Calculated properties

Formula  Space group  Case  Functional  Remark  Result  expt.
N2SeS2O2  C2/c  at 1 GPa  r2SCAN+D3(BJ)  -  average volume per atom 16.6 Å³/atom  -
TiAs (titanium arsenide)  P-6m2  -  r²SCAN  without LO-TO splitting  top zone-centre optical mode 257 1/cm  -
monoclinic gallium oxide  -  -1.5% biaxial strain in the (001) plane  PET-OMAD-S (machine-learned potential)  -  average volume per atom 10.4 Å³/atom  unstrained Ga2O3 (C2/m): volume = 10.44 Å³/atom (273 K, diffraction)
Pd<sub>2</sub>ZrO<sub>6</sub>  P-31m  +1% uniaxial strain along [1-100], other dimensions held  HSE06  -  calculated band gap 2.69 eV  -
MgGe<sub>3</sub>S<sub>2</sub>Se<sub>2</sub>  R-3m  -  PBEsol  -  second-order elastic constant C<sub>13</sub> 47.31 GPa; second-order elastic constant C<sub>33</sub> 112.4 GPa; second-order elastic constant C<sub>44</sub> 59.39 GPa; ν (Hill average) 0.232; longitudinal sound velocity v<sub>l</sub> (polycrystalline) 5.235 km/s; transverse acoustic velocity v<sub>T</sub> in polycrystalline form 3.094 km/s  -
Ga<sub>5</sub>As<sub>4</sub>Sb  R3m  -  PBEsol  -  calculated band gap 0.00 eV  -
HfTi<sub>3</sub>C<sub>3</sub>N  Amm2  on the lattice of Ti3NbC3N  WC  -  density of electronic states g(E) within roughly 0.2 eV on either side of the Fermi level 0.228 states/eV per atom  -
HgZn3Te4  Amm2  -  PET-OMAD-S (machine-learned potential)  -  average volume per atom 29.6 Å³/atom  -
InFeMn<sub>2</sub>  F-43m  on the lattice of Mn2FeAl  r²SCAN  -  lowest zone-center optical phonon frequency (negative if imaginary) 174.1 1/cm  -
ZnRb<sub>2</sub>GeSe<sub>4</sub>  I-42m  -  PET-MAD-S 1.6 (machine-learned potential)  -  lowest zone-center optical phonon frequency (negative if imaginary) 51.64 1/cm  -
InPt<sub>3</sub>  I4/mmm  -  r²SCAN  -  average volume per atom 16.3 Å³/atom  InPt3 (Pm-3m): volume = 15.86 Å³/atom (diffraction)
Na2YScTe4  P2/m  -  PBEsol  doubtful  direction-averaged optical dielectric constant 8.637; polarization-averaged long-wavelength refractive index 2.939  -
PtYP  P-6m2  -  PET-OMAD-S (machine-learned potential)  -  lowest zone-center optical phonon frequency (negative if imaginary) 95.53 1/cm  -
famatinite Cu3SbS4  I-42m  +0.8% biaxial strain in the (100) plane  HSE06  -  average volume per atom 19.8 Å³/atom  unstrained Cu3SbS4 (I-42m): volume = 19.49 Å³/atom (diffraction)
AlIn<sub>2</sub>NSb<sub>2</sub>  P3m1  -  HSE06  -  enthalpy of formation 0.04 eV atom⁻¹  -
SnGe3Si6  Imm2  -  GFN1-xTB (tight binding)  -  Debye temperature from elastic constants 368.9 K  -
SnHgSe  Cmme  +1% biaxial strain in the (001) plane  r2SCAN+rVV10  -  longest Hg–neighbour distance in the first coordination sphere 3.508 Å; strain along the (001) plane normal -0.248 %  -
SnPbBa<sub>2</sub>Se<sub>3</sub>S  Pm  +2% uniaxial strain along [001], other dimensions held  PET-OMat-S (machine-learned potential)  -  lowest zone-center optical phonon frequency (negative if imaginary) 24.46 1/cm  -
SrO<sub>2</sub> (strontium peroxide)  Immm  at 2.5 GPa  HSE06  -  calculated band gap 4.30 eV  -
Sc<sub>2</sub>PBi  P6<sub>3</sub>/mmc  -  optB88-vdW  -  calculated band gap 0.00 eV  -
Au2CuSn  R3m  -  HSE06  -  lowest zone-center optical phonon frequency (negative if imaginary) 69.64 1/cm  -
wurtzite-derived Mg<sub>2</sub>PN<sub>3</sub>  -  +2% biaxial strain in the (100) plane  r2SCAN+D4  -  average volume per atom 11.0 Å³/atom  unstrained Mg2PN3 (Cmc21): volume = 10.87 Å³/atom (diffraction)
Cu<sub>2</sub>PdCoN  P4/mmm  -  OFR2  -  average volume per atom 11.1 Å³/atom  -
ReTi<sub>2</sub>Hf  Immm  -  RPA@r2SCAN  -  enthalpy of formation -0.23 eV atom⁻¹  -